Crystal, Space group, System, expt., Functional, Remark, Result
LaThAg4, "P6/mmm, #191", "(1,1) superlattice", -, PBEsol, -, c33 73.77 GPa; c44 27.77 GPa; isotropic Poisson ratio (VRH) 0.333; aggregate compressional wave velocity V_P 3.367 km s⁻¹; polycrystalline transverse sound velocity 1.684 km s⁻¹; elastic-constant Debye temperature T_D 198.9 K
CsSnIClBr, "Pmmm, #47", "(1,1) superlattice", -, PBEsol, -, average volume per atom 39.6 Å^3/atom
Zn2SeTe, "P3m1, #156", -, -, Stillinger-Weber (force field), -, average volume per atom 25.6 Å^3/atom
Mn2NiCuSb2, P-4m2, -, -, SCAN, -, electronic DOS in a window of about ±0.4 eV centered on the Fermi energy 0.229 states/eV per atom; DOS spin polarization near E_F 41.49 %; maximum local spin moment 4.094 μB
WSeS, P-3m1, 2 + 2 superlattice, -, PBE+D3(BJ), -, m_e* 0.50 mₑ
ZrN, "P63/mmc, #194", -, ZrN (Fm-3m): volume = 11.99 Å³/atom (diffraction), MACE-MPA-0 (machine-learned potential), -, average volume per atom 12.3 Å^3/atom
Au2Ni2Pd2InGe, "P3m1, #156", "(1,1) superlattice", -, PBEsol, -, mass per unit volume 12.42 g/cm3; mean NN distance 2.581 Å; a-axis length 2.901 Å; c lattice constant 16.73 Å; average distance between Ge and its 3 nearest neighbours 2.335 Å; average distance between In and its 3 nearest neighbours 2.594 Å
HgZnS2, "P3m1, #156", -, -, PBE+D3(BJ), -, ΔE_f -0.49 eV atom⁻¹
InTe, -, "sheet, two layers, turned 180°, Te over In", -, PBE+D3(BJ), -, E_vac − E_VBM 5.05 eV
γ′-Ni3Ga, -, -, "Ni3Ga (Pm-3m): saturation moment per atom = 0.122 μB (doped with 1 at.% Fe; printed per Fe atom, magnetization)", r²SCAN+rVV10, -, magnetic moment 0.25 Bohr magnetons per atom
MnFeCoNi2, "Pm, #6", "(1,1) superlattice", -, MACE-MPA-0 (machine-learned potential), -, incompressibility 148 GPa
Mn2S2TeSe, "Pm, #6", "(1,1) superlattice", -, LDA (VWN), -, magnetic moment 0.86 Bohr magnetons per atom
Ca4AsPO, "I4mm, #107", "(1,1) superlattice", -, MACE-MPA-0 (machine-learned potential), -, ΔE_f -1.73 eV atom⁻¹
CrSe2, -, sheet, -, PW91, -, electronic DOS in a window of about ±0.2 eV centered on the Fermi energy 0.786 states/eV per atom; DOS spin polarization near E_F 83.88 %; maximum local spin moment 2.443 μB
TaS2, -, "two-dimensional (2D) nanosheet, parallel-stacked bilayer with S directly above non-interfacial S", -, PBE+D3(BJ), -, electronic DOS in a window of about ±0.2 eV centered on the Fermi energy 0.488 states/eV per atom; bilayer E_bind per unit area 0.558 J m⁻²
Co2PdPtNi2, "P3m1, #156", "(1,1) superlattice", -, r2SCAN, doubtful: it includes the strain energy of another functional's geometry, ΔE_f 0.04 eV atom⁻¹